Computed values

At the r2SCAN meta-GGA level, RuP (space group Pnma) shows a magnetization M of 0.00 Bohr magnetons per atom.
According to r2SCAN's bands fitted to HSE06's (with spin-orbit coupling), CaCu2O4 (space group I4_1/a, no. 88) has a HSE06+SOC band gap of the bands used of 2.31 eV.
According to r2SCAN meta-GGA, the (001) surface of In5Se5Br (space group Pmn21) has a γ_surf of 0.26 J m⁻².
At the r2SCAN meta-GGA level, Sc4In2O (space group I4/mmm) shows an average C_abs/V of a small sphere in water (λ = 400–700 nm) of 19.9 μm² per μm³.
According to r2SCAN meta-GGA, LaIrAs (space group I41md) has an electrical resistivity at 300 K of 111.0 uOhm cm.
At the r2SCAN meta-GGA level, Sc6MoO12 (space group R-3) shows a volume of 11.3 Å³/atom.
According to HSE06 hybrid DFT, double perovskite La2MgO6Pt has a volume of 12.4 Å³/atom.
At the r2SCAN+rVV10 level, LaRbSe4 (space group P4/nbm, no. 125) shows a formation energy of -1.42 eV atom⁻¹.
According to r2SCAN meta-GGA, BCa3N3 (space group P4/mmm, no. 123) has a κL along the highest-κ direction at 300 K (r2SCAN, BTE) of 13.23 W/m·K.
At the r2SCAN meta-GGA level, Y2RuOs3 (space group P63/mmc) shows a formation energy of -0.34 eV atom⁻¹.
At the G0W0 with the Wannier-Mott model (from r2SCAN) level, β-NaFeO2-type cadmium germanium nitride (remark: with the binding by the Wannier-Mott model) shows a theoretical Eg^opt (G0W0+BSE) of 2.24 eV and a lowest direct exciton energy (G0W0+BSE) of 2.28 eV.
According to r2SCAN, for the best-conducting or the mean polarisation, Mg2SnZr (space group P4/nmm, no. 129) has a ħω_p of the lowest plasmon (most conductive polarisation or polarisation average) of 13.81 eV.
At the r2SCAN meta-GGA level, AlInS2Se (space group Cmc2_1, no. 36) shows a G-modulus of 16 GPa and a tensile modulus of 39 GPa.
According to r2SCAN+U, at 300 K with vibrations, F6NiV (space group R-3, no. 148) has a V(300 K) from r2SCAN+U including phonons of 12.32 Å³/atom.
As measured, Y (P63/mmc) has a shear modulus of 25.6 GPa (CRC handbook value) and a Young's modulus of 64.1 GPa (275 K). According to r2SCAN meta-GGA, fcc yttrium has a G-modulus of 18 GPa and a tensile modulus of 46 GPa.
According to r2SCAN meta-GGA, Fe13Pb2 (space group P-1, no. 2) has a ratio of the second-largest to the largest principal plasma energy of 0.94, a flat-surface solar absorptance of 37 %, a luminous transmittance in daylight (200 nm film) of 0.00 %, a localized surface plasmon resonance quality factor −ε1/ε2 at 555 nm of 0.13, a reflectance R at λ = 555 nm of 53 % and a polarised reflectance contrast ΔR at 555 nm of 2 points.
According to HSE06 hybrid DFT, lutetium digermanate (Lu2Ge2O7) (space group C2/m, no. 12) has a magnetization M of 0.00 Bohr magnetons per atom.
According to r2SCAN meta-GGA, the (11-23) surface of Mg4HgS5 (space group R3m) has a γ_surf of 0.67 J m⁻².
At the r2SCAN with the coupling to phonons level, YAg (space group Pm-3m) shows an electronic heat capacity coefficient calculated with r2SCAN, after any correction for spin-orbit interaction of 3.53 mJ/(mol K²).
According to r2SCAN meta-GGA, the (110) surface of AgInTe2 (space group I-42d) has a γ_surf of 0.28 J m⁻².
At the r2SCAN meta-GGA level, Ho6ScSe8 (space group Fm-3m, no. 225) shows a volume of 24.3 Å³/atom.
At the Boltzmann equation in r2SCAN, with Pt's mass set to 106.4 level, half-Heusler PtSnTi (temperature: 300, mass of: Pt, mass: 106.4) shows a directionally averaged κL at 300 K from the r2SCAN phonon BTE with one element's mass altered of 17.89 W/m·K, a maximum directional κL at 300 K from the r2SCAN phonon Boltzmann transport equation with one element's mass modified of 17.89 W/m·K, a lattice thermal conductivity along the least conductive direction at 300 K (BTE, r2SCAN, one element's atomic mass modified) of 17.89 W/m·K, a ratio of maximum to minimum directional lattice thermal conductivity at 300 K from the Boltzmann transport equation with r2SCAN and an altered atomic mass for one element of 1.00, a r2SCAN BTE isotope-pure κph at T = 300 K, averaged over directions, with one element assigned a different mass of 18.40 W/m·K and an average phonon linewidth-to-frequency ratio at 300 K from the r2SCAN Boltzmann transport equation with the mass of one element modified of 0.56 %.
According to r2SCAN+rVV10, Al2BiP (space group I-42d) has a formation energy of -0.30 eV atom⁻¹.
According to r2SCAN meta-GGA, calcite-type gallium orthoborate has a κL along the highest-κ direction at 300 K (r2SCAN, BTE) of 17.50 W/m·K.